With DFT (PBEsol), we obtain for Ga3As2Sb [Imm2] (-3% biaxial strain in the (100) plane, other dimensions held) a calculated electronic band gap of 0.47 eV. Calculations on Mo3 Re1 S8 [#44] (at 3 GPa) with revTPSS yield a calculated electronic band gap of 0.00 eV. With HSE06+D3(BJ), we obtain for wurtzite BAs [#186] a calculated electronic band gap of 1.82 eV. In experiments on BAs (F-43m), the band gap is 1.8 eV (approximate value). Calculations on GeSi2N4 [P21/m] with r2SCAN+D3(BJ) yield a calculated electronic band gap of 4.29 eV. Calculations on Al3 Ga1 N4 [#156] (+1.6% uniaxial strain along [0001], other dimensions held) with PBE0 yield a calculated electronic band gap of 5.40 eV. Experiment gives Al0.75Ga0.25N (alloy, wurtzite, P63mc) a band gap of 5.25 eV (film, 300 K, deep-UV photoluminescence). Calculations on Al1 Ga1 N1 P1 [#26] with HSE06@PBE yield a calculated electronic band gap of 0.97 eV. With HSE06 hybrid DFT, we obtain for In2 O1 [#224] a calculated electronic band gap of 0.00 eV. With DFT (PBEsol), we obtain for Ag1 Li1 Nb2 O6 [#155] a calculated electronic band gap of 1.31 eV. Calculations on Mn1 Rb1 Te2 [#119] (+3% biaxial strain in the (001) plane, other dimensions held) with DFT (PBE) yield a calculated electronic band gap of 0.00 eV. With PBE+D3(BJ), we obtain for As3 Bi1 In3 P1 [#38] a calculated electronic band gap of 0.00 eV. With DFT (PBE), we obtain for Ga3Al2N2As3 [Imm2] a calculated electronic band gap of 0.00 eV. With B3PW91, we obtain for Al1 Bi2 Cu1 P2 [#5] (remark: doubtful: the run may have ended in a false, metastable or unconverged electronic or spin state) a calculated electronic band gap of 0.00 eV. Calculations on Mn1 Na1 O2 [#2] (+0.5% uniaxial strain along [001]) with HSE03 yield a calculated electronic band gap of 3.74 eV. Calculations on an ultrathin sheet of Mo1 Te2 with HSE06@PBE yield a calculated electronic band gap of 1.49 eV. Calculations on Ga8PAs6Sb [Pmm2] (-2% biaxial strain in the (001) plane) with HSE06@PBE yield a calculated electronic band gap of 1.13 eV. Calculations on Ag1 Cu2 Sb1 [#216] with SCAN yield a calculated electronic band gap of 0.00 eV. Calculations on B20 PtAl [#198] (at 8 GPa) with RPBE yield a calculated electronic band gap of 0.00 eV. Measurements on PtAl (P213) at ambient pressure find a band gap of 0 eV (a metal, no gap). With HSEsol, we obtain for Bi1 Sb1 Se4 Tl2 [#12] (remark: doubtful: the step to a band edge, which was taken from another method's bands, may not hold here) a calculated electronic band gap of 0.00 eV. Calculations on HfTi2SiO8 [Pm] (+3% uniaxial strain along [010], other dimensions held) with GLLB-SC yield a calculated electronic band gap of 3.75 eV. With PBE+D3, we obtain for Li2In2SSe3 [C2] a calculated electronic band gap of 1.85 eV. With HSE06 hybrid DFT, we obtain for half-Heusler ZrCoSb [#216] a calculated electronic band gap of 1.60 eV. Calculations on LaYAl2O6 [I-42m] (-0.8% uniaxial strain along [100]) with r2SCAN meta-GGA yield a calculated electronic band gap of 4.17 eV. Calculations on Cd2 Sb2 Te5 [#164] with DFT-LDA yield a calculated electronic band gap of 0.00 eV. With r2SCAN+rVV10, we obtain for Pt3 Se8 Zr1 [#10] (at 4 GPa) a calculated electronic band gap of 0.00 eV.